At the DFT-HSE06 level, α-sodium antimony disulfide shows a theoretical minimum direct energy gap of 1.648 eV. Measurements on NaSbS2 (alloy, Fm-3m) find a smallest direct gap of 2.0 eV (film, optical absorption).
At the DFT-HSE06 level, orthorhombic LiCaSb(001) (Pnma) (4.1 Å film) shows a theoretical minimum direct energy gap of 1.719 eV.
According to DFT-HSE06, monoclinic In5N2P3(010) (Cm) (3.9 Å film) has a theoretical minimum direct energy gap of 2.463 eV.
At the HSEsol level, a sheet of h-boron nitride (5 layers) shows a theoretical minimum direct energy gap of 6.002 eV. Experiment gives BN (hexagonal (layered), P63/mmc) a smallest direct gap of 6.42 eV (film, 300 K, photocurrent excitation spectroscopy).
At the r2SCAN+rVV10 level, the (001) surface of ZrSi2O6 (C2/c) (7.6 Å film) shows a theoretical minimum direct energy gap of 4.061 eV.
At the DFT-HSE06 level, tetragonal SrH4N2(110) (I41/amd) (5.8 Å film) shows a theoretical minimum direct energy gap of 3.564 eV.
According to DFT-HSE06, tetragonal NaAlSe2 (I-42d) has a theoretical minimum direct energy gap of 3.698 eV and a m_h* (harmonic average over directions) of 0.619 mₑ.
At the HISS level, the (100) surface of BaYNO (Pca21) (7.1 Å film) shows a theoretical minimum direct energy gap of 2.104 eV.
At the revTPSS level, orthorhombic Pb4SnS3Se2(010) (Imm2) (11.9 Å film) shows a theoretical minimum direct energy gap of 1.117 eV.
At the DFT-HSE06 level, monoclinic Cs2SrZn2S4(010) (C2/m) (6.1 Å film) shows a theoretical minimum direct energy gap of 1.724 eV.
According to PBEsol+D3(BJ), monoclinic AgIBr2(100) (C2/m) (3.7 Å film) has a theoretical minimum direct energy gap of 0.730 eV.
According to HISS, monoclinic Ga2SSeTe(010) (Cm) (7.8 Å film) has a theoretical minimum direct energy gap of 2.989 eV.
According to vdW-DF2, hexagonal SrAl2As2 (P63/mmc) has a theoretical minimum direct energy gap of 0.706 eV.
At the HSE06@PBE level, the (100) surface of Ga4AlAs5 (Imm2) (4.0 Å film) shows a theoretical minimum direct energy gap of 2.350 eV. Measurements on Al0.2Ga0.8As (alloy, F-43m) find a band gap of 1.76 eV (film, low temperature, -400 mV bias, photocurrent onset).
At the HLE17 level, monoclinic Mg2TaN3(110) (C2/c) (14.9 Å film) shows a theoretical minimum direct energy gap of 2.451 eV.
According to DFT (LDA), the (010) surface of RbK2Cl3 (Immm) (12.7 Å film) has a theoretical minimum direct energy gap of 4.663 eV.